First-principles data

Compound, Space group, Theory, Volume [Å³/atom], observed
SrCO3, Imm2, r²SCAN, 13.7, SrCO3 (Pnma): volume 12.84 Å³/atom (diffraction)